compound; symmetry; case; experiment; theory; calculated band gap [eV]
MgGeN2 (magnesium germanium nitride); R3m, rhombohedral; -; MgGeN2 (Pna21): band gap = 4.28 eV (film, optical transmittance); HSE06; 1.3
Cd2Cl3P3Ti2; C2/m, monoclinic; -; -; PBEsol0; 1.5
GaInSe2; P-3m1, trigonal; +1.2% biaxial strain in the (0001) plane; -; HSEsol; 0.9
SSeW; -; two-dimensional crystal; -; r²SCAN; 1.8
K3NbO8; I-42m; -2% biaxial strain in the (110) plane; -; optB88-vdW; 2.8
AlB3N4; Imm2, orthorhombic; at 2 GPa; -; HSE06@PBE; 3.6
zincblende boron phosphide; -; -; band gap = 2.0 eV (300 K); GW (G0W0@PBE); 2.0
wurtzite boron nitride; -; -2.4% uniaxial strain along [11-20]; unstrained BN (hexagonal, P63/mmc): band gap = 5.8 eV (direct); PBE0; 7.1
rhombohedral perovskite AlBiO3; -; +2% biaxial strain in the (0001) plane; -; PBEsol; 2.8
GeO4Si; Cmmm, orthorhombic; -; -; HSE06; 4.7
HfTiO4; P-4m2; -; HfTiO4 (orthorhombic, Pbcn): optical gap = 3.42 eV (film, as deposited, indirect allowed transition, XPS Hf:Ti 0.48:0.52, optical absorption); HSEsol; 3.9
In2Na2S3; C2/m, monoclinic; +1.6% biaxial strain in the (010) plane, other dimensions held; -; PBE0@PBE; 2.7
ThTe3 (thorium tritelluride); -; two-dimensional crystal; -; r²SCAN; 1.1
Cd2STe; P-4m2, tetragonal; -; -; GW (G0W0@PBE); 1.1
marcasite-type OsP2; Pnnm; -; band gap = 1.13 eV (powder, 298 K, diffuse reflectance); HSE06; 1.4
GeSi3; P-4m2, tetragonal; -; -; LDA; 0.2
AsPd3; I-4, tetragonal; +1% biaxial strain in the (001) plane; -; r²SCAN; 0.0
O6PbSr2Ti; P4/mmm, tetragonal; -; -; HSE06; 2.6
KLaIrO4; I4mm; -; -; vdW-DF-cx; 0.0
F12GaRb4Ta; P-3m1, trigonal; -; -; HSE06; 6.2
TaSSe; P-6m2; -; TaSSe (phase not stated): band gap = 0 eV (a metal, no gap); PBEsol; 0.0
AgGeLiO3; Pmm2, orthorhombic; -; -; HSE06@PBE; 1.9
beta-strontium cyanamide; -; -; -; HSE06@PBE; 4.3
Fe3Ni2; Fmmm; +1% biaxial strain in the (001) plane; -; LDA (VWN); 0.0
PbTiO2S; P4/mmm; at 7.5 GPa; -; HSE06; 0.5
BaSrTi2O6 (BST50); Pmm2, orthorhombic; -; Ba0.5Sr0.5TiO3 (alloy, Pm-3m): optical gap = 3.96 eV (film); HSE06; 3.2
CdMg2S3SeZn; Cm, monoclinic; -1.2% biaxial strain in the (001) plane; -; PBE0@PBE; 3.8
Al3EuGa; I-4m2, tetragonal; +2% biaxial strain in the (001) plane; -; PBEsol; 0.0
GaN2Sc; P4/mmm, tetragonal; -; -; TASK; 0.3
MgZnSSe; R3m; -; -; HSE06@PBE; 1.3
ZnSiO3 (zinc metasilicate); Cm, monoclinic; -; -; HSE03; 2.2
B2 PdAl; Pm-3m; -; -; r²SCAN; 0.0